First-principles data

tetragonal Ti₂FeCo₂IrAl₂ (space group P-4m2) | r2SCAN meta-GGA | volume 12.8 Å³ per atom
ScPd9Zn2 (space group P4/mmm) | r2SCAN meta-GGA | volume 14.9 Å³ per atom
monoclinic Na₂VO₂(PO₄) (space group P2₁/c) | r2SCAN meta-GGA | volume 13.5 Å³ per atom; vs experiment: volume 13.57 Å³/atom (296 K, diffraction)
orthorhombic ZrMoSi (space group Pnma) | r2SCAN meta-GGA | volume 16.9 Å³ per atom
TeSeBr (space group Cmcm) | r2SCAN+rVV10 | volume 31.0 Å³ per atom
trigonal ScPaGeO₆ (space group P-31c) | r2SCAN meta-GGA | volume 12.0 Å³ per atom
rhombohedral ordered Cs₀.₅Na₀.₅AlCl₄ (space group R-3) | r2SCAN+rVV10 | volume 27.4 Å³ per atom
orthorhombic CuGeO₃ | r2SCAN+U+rVV10 | volume 11.6 Å³ per atom; vs experiment: volume 11.98 Å³/atom (diffraction)
Cs3ZnBr5 (space group I4/mcm) | r2SCAN+rVV10 | volume 37.7 Å³ per atom
tetragonal Mg₄Rh₅Sn (space group P4/mmm) | r2SCAN meta-GGA | volume 15.2 Å³ per atom
orthorhombic Ba₂GaGe (space group Amm2) | r2SCAN meta-GGA | volume 34.3 Å³ per atom
monoclinic C₁₂H₁₈N₄ (space group P2₁/c) | r2SCAN+rVV10 | volume 8.4 Å³ per atom
rhombohedral Sc₂Fe₃Ru (space group R-3m) | r2SCAN meta-GGA | volume 15.1 Å³ per atom
monoclinic La₄RhPd₂ (space group Cm) | r2SCAN meta-GGA | volume 28.1 Å³ per atom
orthorhombic ScMnNi (space group Imma) | r2SCAN meta-GGA | volume 15.0 Å³ per atom
Nd(NO3)3·6H2O (space group P-1) | r2SCAN+rVV10 | volume 9.6 Å³ per atom